orthorhombic Ca3SnH2 (Cmcm, orthorhombic) | DFT-r2SCAN | volume 22 Å³ per atom; vs measured: volume = 21.93 Å³/atom (296 K, diffraction)
tetragonal ZrVGe (I4/mmm, tetragonal) | DFT-r2SCAN | volume 17 Å³ per atom
LaCu2Ga5 (Immm) | DFT-r2SCAN | volume 18 Å³ per atom
Ta3S4 (P63/m) | r²SCAN+rVV10 | volume 19 Å³ per atom
tetragonal Ta5Se2 (I4/mmm, tetragonal) | r²SCAN+rVV10 | volume 19 Å³ per atom
tetragonal WO2F (I4/mcm, tetragonal) | PBE0 | volume 15 Å³ per atom
rhombohedral Ti2Al4C5 (R-3m, rhombohedral) | DFT-r2SCAN | volume 11 Å³ per atom
orthorhombic CaTi5O11 (Pnma, orthorhombic) | DFT-r2SCAN | volume 12 Å³ per atom
Sr2CaRh (Cmcm) | DFT (LDA) | volume 32 Å³ per atom
monoclinic La4Ru3 (C2/m, monoclinic) | DFT-r2SCAN | volume 25 Å³ per atom
trigonal BaSi2 | vdW-DF-cx | volume 25 Å³ per atom; vs measured: volume = 25.20 Å³/atom (diffraction)
cubic Sr4Te3 (Pm-3m, cubic) | DFT-r2SCAN | volume 42 Å³ per atom